DFT results

When LiH [Fm-3m] is calculated with optB88-vdW, the modulus of elasticity in shear (isotropic) is 42.7 GPa, the isotropic modulus of elasticity E is 91.6 GPa, the isotropic Poisson ratio ν is 0.0721, the c$_{11}$ is 79.5 GPa, the c$_{12}$ is 13.8 GPa and the c$_{13}$ is 13.8 GPa. Experimentally, it has a shear modulus of 35 GPa (polycrystal, 298 K, 7Li isotope, ultrasound), a Young's modulus of 76 GPa (polycrystal, 298 K, 7Li isotope, ultrasound), a Poisson's ratio of 0.089 (polycrystal, 298 K, 7Li isotope, Voigt average of single-crystal constants, ultrasound), a C11 of 63.6 GPa (single crystal, ultrasonic sound velocity) and a C12 of 14.8 GPa (NaCl type, single crystal, 298 K, 7Li isotope, ultrasonic). When brucite H$_2$MgO$_2$ [P$\bar{3}$m1, No. 164] is calculated with HSE06+D3, the modulus of elasticity in shear (isotropic) is 46.3 GPa, the isotropic modulus of elasticity E is 111 GPa, the isotropic Poisson ratio ν is 0.197, the c$_{11}$ is 179 GPa, the c$_{12}$ is 50.8 GPa and the c$_{13}$ is 15.4 GPa. In experiments on H2MgO2 (P-3m1), the shear modulus is 35.8 GPa (Brillouin elastic constants), the C11 is 156.7 GPa (brucite, trigonal, single crystal, 300 K, Brillouin scattering), the C12 is 44.4 GPa (brucite (CdI2-type, trigonal), single crystal, 300 K, Brillouin spectroscopy) and the C13 is 12 GPa (brucite, trigonal, single crystal, 300 K, Brillouin scattering). We ran vdW-DF3-opt2 on hcp Tl and found that its modulus of elasticity in shear (isotropic) is 6.73 GPa, its isotropic modulus of elasticity E is 18.9 GPa, its isotropic Poisson ratio ν is 0.403, its c$_{11}$ is 38.4 GPa, its c$_{12}$ is 30.2 GPa and its c$_{13}$ is 25.3 GPa. Experiment gives Tl (P63/mmc) a shear modulus of 2.71 GPa, a Young's modulus of 8 GPa (298 K), a Poisson's ratio of 0.454 (hcp), a C11 of 40.8 GPa (single crystal, 300 K, ultrasonic pulse-echo), a C12 of 36.6 GPa (hexagonal, single crystal, 298 K) and a C13 of 29 GPa (hexagonal, single crystal, 298 K, adiabatic). When PbBi$_2$S$_4$ (lead bismuth sulfide) [Pnma, No. 62] is calculated with r2SCAN+D3, the modulus of elasticity in shear (isotropic) is 20.8 GPa, the isotropic modulus of elasticity E is 50.1 GPa, the isotropic Poisson ratio ν is 0.204, the c$_{11}$ is 31.2 GPa, the c$_{12}$ is 26.9 GPa and the c$_{13}$ is -2.5 GPa. When Na$_3$Li(SO$_4$)$_2$·6H$_2$O [R3c, No. 161] is calculated with vdW-DF-cx, the modulus of elasticity in shear (isotropic) is 15.6 GPa, the isotropic modulus of elasticity E is 39.8 GPa, the isotropic Poisson ratio ν is 0.277, the c$_{11}$ is 53.0 GPa, the c$_{12}$ is 19.8 GPa and the c$_{13}$ is 17.5 GPa. When TbVO4 [I41/amd] is calculated with DFT-HSE06, the modulus of elasticity in shear (isotropic) is 53.2 GPa, the isotropic modulus of elasticity E is 141 GPa, the isotropic Poisson ratio ν is 0.329, the c$_{11}$ is 248 GPa, the c$_{12}$ is 45.4 GPa and the c$_{13}$ is 87.9 GPa. As measured, it has a C11 of 240 GPa and a C12 of 55 GPa. When GdAl$_2$ intermetallic [Fd$\bar{3}$m, No. 227] is calculated with vdW-DF-cx, the modulus of elasticity in shear (isotropic) is 63.5 GPa, the isotropic modulus of elasticity E is 150 GPa, the isotropic Poisson ratio ν is 0.185, the c$_{11}$ is 170 GPa, the c$_{12}$ is 34.1 GPa and the c$_{13}$ is 34.1 GPa. Experimentally, it has a C11 of 169.3 GPa (4 K, measured elastic constants) and a C12 of 34.92 GPa (4 K, measured elastic constants). When MgIn$_2$S$_4$ (magnesium indium sulfide) [Imma, No. 74] is calculated with BLYP, the modulus of elasticity in shear (isotropic) is 25.2 GPa, the isotropic modulus of elasticity E is 65.8 GPa and the isotropic Poisson ratio ν is 0.306. When antifluorite Mg$_2$Sn [Fm$\bar{3}$m, No. 225] is calculated with DFT-HSE06, the modulus of elasticity in shear (isotropic) is 34.5 GPa, the isotropic modulus of elasticity E is 82.9 GPa, the isotropic Poisson ratio ν is 0.200, the c$_{11}$ is 86.5 GPa, the c$_{12}$ is 25.9 GPa and the c$_{13}$ is 25.9 GPa. In experiments on it, the shear modulus is 34.2 GPa (Voigt average from measured stiffnesses), the C11 is 82.4 GPa (300 K) and the C12 is 20.8 GPa (sound velocities). We ran SCAN on AlB2-type B$_2$Zr [P6/mmm, No. 191] and found that its modulus of elasticity in shear (isotropic) is 238 GPa, its isotropic modulus of elasticity E is 539 GPa, its isotropic Poisson ratio ν is 0.131, its c$_{11}$ is 581 GPa, its c$_{12}$ is 57.1 GPa and its c$_{13}$ is 121 GPa. Measurements on it find a shear modulus of 220 GPa (ceramic), a Young's modulus of 503 GPa (297 K), a Poisson's ratio of 0.11 (polycrystal), a C11 of 567.8 GPa (single crystal, 300 K), a C12 of 57 GPa (hexagonal) and a C13 of 121 GPa (hexagonal). When delafossite CoPdO2 [R-3m] is calculated with PBE+D3, the modulus of elasticity in shear (isotropic) is 87.8 GPa, the isotropic modulus of elasticity E is 232 GPa, the isotropic Poisson ratio ν is 0.320, the c$_{11}$ is 321 GPa, the c$_{12}$ is 125 GPa and the c$_{13}$ is 140 GPa. When AlB2-type B$_2$Ti is calculated with revPBE, the modulus of elasticity in shear (isotropic) is 248 GPa, the isotropic modulus of elasticity E is 557 GPa, the isotropic Poisson ratio ν is 0.121, the c$_{11}$ is 631 GPa, the c$_{12}$ is 66.0 GPa and the c$_{13}$ is 99.9 GPa. Experiment gives it a shear modulus of 238 GPa (typical polycrystalline ceramic, density 4.48 g/cm3), a Young's modulus of 560 GPa (ceramic, >95% dense), a Poisson's ratio of 0.11 (AlB2 type), a C11 of 690 GPa (hexagonal, single crystal, 298 K), a C12 of 48 GPa (single crystal, dynamic resonance) and a C13 of 95.25 GPa (single crystal, 300 K). We ran r2SCAN+rVV10 on bismuthinite (Bi2S3) [Pnma] and found that its modulus of elasticity in shear (isotropic) is 19.1 GPa, its isotropic modulus of elasticity E is 48.7 GPa, its isotropic Poisson ratio ν is 0.276, its c$_{11}$ is 43.3 GPa, its c$_{12}$ is 22.8 GPa and its c$_{13}$ is 18.9 GPa. Experiment gives it a Young's modulus of 41.5 GPa. When α-AgGaO2 [R-3m] is calculated with PBE+D3, the modulus of elasticity in shear (isotropic) is 46.4 GPa, the isotropic modulus of elasticity E is 126 GPa, the isotropic Poisson ratio ν is 0.356, the c$_{11}$ is 235 GPa, the c$_{12}$ is 83.8 GPa and the c$_{13}$ is 73.8 GPa. We ran RPBE on AlO$_3$Sc perovskite and found that its modulus of elasticity in shear (isotropic) is 109 GPa, its isotropic modulus of elasticity E is 274 GPa, its isotropic Poisson ratio ν is 0.261, its c$_{11}$ is 398 GPa, its c$_{12}$ is 133 GPa and its c$_{13}$ is 114 GPa. As measured, AlO3Sc (Pnma) has a shear modulus of 140 GPa (perovskite, isotropic aggregate). When Tb3Fe5O12 [Ia-3d] is calculated with DFT-r2SCAN, the modulus of elasticity in shear (isotropic) is 76.4 GPa, the isotropic Poisson ratio ν is 0.301, the c$_{11}$ is 271 GPa, the c$_{12}$ is 115 GPa, the c$_{13}$ is 115 GPa and the c$_{33}$ is 271 GPa.